Zr2Fe12P7 (P-6): calculated and measured properties

### Lattice constant a
| source | value | notes |
|---|---|---|
| PBE | 8.85 Å | calculated |
| experiment | 9 Å | hP21 |

### Lattice constant c
| source | value | notes |
|---|---|---|
| PBE | 3.589 Å | calculated |
| experiment | 3.592 Å | hP21 |

### Volume
| source | value | notes |
|---|---|---|
| r2SCAN | 11.73 Å³/atom | calculated |
| PBE | 11.59 Å³/atom | calculated |
| experiment | 12.00 Å³/atom | diffraction |